Calculated properties

Compound, Space group, Case, experimental value, Functional, Result
K2Al3, "I4/mmm, No. 139", constrained to the K2In3 lattice, -, r²SCAN+D3(BJ)-ATM, calculated minimum vertical band gap 0.449 eV
GeF4, "C2/c, No. 15", (010) plane strained biaxially by +2%, -, HSE06+D3, calculated minimum vertical band gap 8.368 eV; strain energy Es -0.508 meV atom⁻¹; mean in-plane stress σ∥ (positive = tensile) 0.302 GPa
Al3GaN4, "P3m1, No. 156", -, "Al0.75Ga0.25N (alloy, wurtzite, P63mc): band gap = 5.25 eV (film, 300 K, deep-UV photoluminescence)", LDA, calculated minimum vertical band gap 3.546 eV
CsI3, R-3m, -, CsI3 (Pnma): band gap = 1.79 eV (single crystal), DD-r²SCANH, calculated minimum vertical band gap 4.535 eV